Compound; Symmetry; Theory; Atomic volume [Å^3/atom]; expt.
triclinic Ag5CuBr12; P-1, triclinic; r2SCAN+U+rVV10; 27.4; -
rhombohedral BaAgAu4In2; R-3m, rhombohedral; r²SCAN; 23.3; -
triclinic TlZnI3; P1, triclinic; r2SCAN+rVV10; 39.4; -
La5RuSn3; P63/mcm; r²SCAN; 31.7; -
hexagonal Li2Ca; -; r²SCAN; 28.4; volume 28.97 Å³/atom (diffraction)
orthorhombic Ag4GeTe4; Cmcm, orthorhombic; r2SCAN+rVV10; 28.3; -
cubic ScPdAuGa; F-43m, cubic; r²SCAN; 16.8; -
YSc5Al3; P63/mcm; r²SCAN; 22.2; -
orthorhombic CsAuTe; Pmma, orthorhombic; r2SCAN+rVV10; 38.9; volume 39.55 Å³/atom (diffraction)
tetragonal Ce2Co4GeP3; P-4m2, tetragonal; r²SCAN; 14.6; -
hexagonal Sc2O2Te; P63/mmc, hexagonal; r²SCAN; 15.9; -
trigonal barium magnesium tantalate (Ba3MgTa2O9); P-3m1, trigonal; r²SCAN; 13.7; volume 13.65 Å³/atom (diffraction)
triclinic C9H9BrN2O4; P-1, triclinic; r2SCAN+rVV10; 10.3; -
Ce6Mg23Sn; Fm-3m; r²SCAN; 26.1; volume 26.09 Å³/atom (298 K, diffraction)
Y2MnC2; Pnma; r²SCAN; 15.6; -
Ni4Zn5; I4/mmm; r²SCAN; 11.9; -
Sr2CaZn; P4/mmm; r²SCAN; 38.9; -
orthorhombic CsRbGa2As2O7; Imm2, orthorhombic; r²SCAN; 19.3; -
triclinic C10H13NO5Rh; P-1, triclinic; r2SCAN+rVV10; 8.8; -
orthorhombic Nb5Pt; Cmmm, orthorhombic; r²SCAN; 17.4; -
tetragonal Sr2InO3F; P4/nmm, tetragonal; r²SCAN; 15.7; -
CoFe3(PO4)4; Pm; r2SCAN+U; 11.4; -
tetragonal NaMg4Pd5; P4/mmm, tetragonal; r²SCAN; 16.2; -
tetragonal LaV2Si2C; P4/mmm, tetragonal; r²SCAN; 15.6; -